DFT results

| Formula | Symmetry | System | Theory | Remark | Result | observed |
|---|---|---|---|---|---|---|
| Ni2CuSn | Fm-3m | +1% uniaxial strain along [110] | DFT (r2SCAN) | - | density 9.604 g/cm³; mean distance to the nearest neighbour 2.561 Å; shortest distance from Sn to its first shell of neighbours 2.562 Å; longest distance from Sn to its first shell of neighbours 2.564 Å; mean transverse strain -0.446 % | - |
| VNi5 | F-43m | - | RPA@r2SCAN | - | formation energy 0.01 eV per atom | - |
| ZrTa3C3Si | R3m | - | MACE-MPA-0 (machine-learned potential) | without LO-TO splitting | highest zone-center phonon 615 cm⁻¹ | - |
| V5Zn2Al | I4/mmm | - | hybrid DFT (HSE06) | - | density of states within about 0.2 eV of the Fermi level 0.430 states/eV per atom | - |
| A15 Nb3Si | - | under biaxial strain of -0.75% in the (001) plane | DFT (r2SCAN) | - | density of states within about 0.2 eV of the Fermi level 1.216 states/eV per atom; energy relative to the unstrained cell 1.508 meV/atom; mean in-plane stress, positive in tension -2.172 GPa | - |
| HfZrZn2Ga4 | I4/mmm | under biaxial strain of +1% in the (110) plane | DFT (r2SCAN) | - | strain normal to the (110) plane -0.582 % | - |
| RuCl2F6 | R-3 | - | DFT (r2SCAN) | doubtful: the average over energy may be far from the value at the Fermi level itself, and can even change the other way | density of states within about 0.2 eV of the Fermi level 0.636 states/eV per atom | - |
| MnAu5 | Pmmn | no spin | r2SCAN-L | doubtful: it includes the strain energy of another functional's geometry | energy relative to the ferromagnetic start 2538 meV per Mn atom | - |
| Ir2Pt2Ni3Al7 | P4/mmm | - | DFT (r2SCAN) | - | volume 13.0 Å³ per atom | - |
| CB4Cl6O | R3m | - | rVV10 | - | calculated band gap 3.93 eV | - |
| MgRuCo2C | P4/mmm | under biaxial strain of +3% in the (001) plane | optPBE-vdW | - | calculated band gap 0.00 eV | - |
| CoFePdNi | P2/m | - | DFT-PBEsol | - | formation energy 0.04 eV per atom | - |
| RuZrWN2 | R3m | - | hybrid DFT (HSE06) | doubtful: it includes the strain energy of another functional's geometry | formation energy -0.53 eV per atom | - |
| Li2CdSiSe3Te | Cm | - | HSE03 | - | calculated smallest direct gap 2.300 eV; hole mass (harmonic mean over directions) 0.976 m_e | - |
| MgHgBe2Te4 | R3m | - | hybrid DFT (HSE06) | - | calculated band gap 1.67 eV | - |
| Ba2LaRuO6 | R-3 | [0001] axis strained uniaxially by +2% | MACE-MPA-0+D3(BJ) (machine-learned potential) | - | volume 15.9 Å³ per atom | unstrained Ba2LaRuO6 (P-1): volume 15.59 Å³/atom (diffraction) |
| Hf2ZrSiS8 | P-42m | - | hybrid DFT (HSE06) | - | density 5.293 g/cm³; mean distance to the nearest neighbour 2.373 Å; lattice constant a 6.111 Å; lattice constant c 6.155 Å; mean distance from the S site to its first shell of neighbours 2.433 Å | - |
| YLu2Cu3 | P4/mmm | - | SevenNet-l3i5 (machine-learned potential) | - | elastic constant C44 23.97 GPa; Poisson's ratio (Hill average) 0.347; longitudinal speed of sound in a polycrystal 3.526 km/s; transverse speed of sound in a polycrystal 1.706 km/s; elastic Debye temperature 210.6 K | - |
| Cu2In5 | C2/m | - | hybrid DFT (HSE06) | - | formation energy 0.07 eV per atom | - |
| YAgO2 | R-3m | - | DFT (LDA) | - | volume 15.8 Å³ per atom | - |
| Na3TaF8 | C2/c | +1% biaxial strain in the (100) plane | DFT-PBEsol | - | volume 12.6 Å³ per atom | unstrained Na3TaF8 (C2/c): volume 12.28 Å³/atom (153 K, diffraction) |
| La2TaNbO8 | P2 | +1.5% shear, axes [100] and [010] | DFT (r2SCAN) | - | electron effective mass 2.44 electron masses | - |
| tetragonal double perovskite Sr2ZnWO6 | - | - | DFT (r2SCAN) | - | formation energy -2.73 eV per atom | - |
| Fe2Rh5Pt | I4/mmm | - | PET-OMat-S (machine-learned potential) | - | lowest optical phonon at the zone centre (negative if imaginary) 83.16 cm⁻¹ | - |
| NbRh4Al | F-43m | - | PET-OMat-S (machine-learned potential) | without LO-TO splitting | highest zone-center phonon 364 cm⁻¹ | - |
| tetragonal GeS2 | I-42d | - | DFT-PBEsol | without LO-TO splitting | highest zone-center phonon 396 cm⁻¹ | - |
| MnCo2InN | P4/mmm | [001] axis strained uniaxially by +1.6% | MACE-MPA-0 (machine-learned potential) | - | energy relative to the unstrained cell 2.313 meV/atom; uniaxial stress, positive in tension 4.005 GPa | - |
| CsHgScCl6 | P312 | - | TASK | doubtful | electron effective mass 1.70 electron masses | - |
| Hf2NiSi2 | C2/m | +2.4% biaxial strain in (001), no Poisson relaxation | hybrid DFT (HSE06) | - | calculated band gap 0.00 eV | - |
| Ti3Nb3Ge4 | Amm2 | - | SevenNet-l3i5 (machine-learned potential) | - | formation energy -0.60 eV per atom | - |
| Cs2FeBrF6 | I4/mmm | - | DFT (r2SCAN) | - | calculated band gap 1.13 eV | - |
| TiNbPd8 | P4/m | - | MACE-MPA-0 (machine-learned potential) | - | volume 15.5 Å³ per atom | - |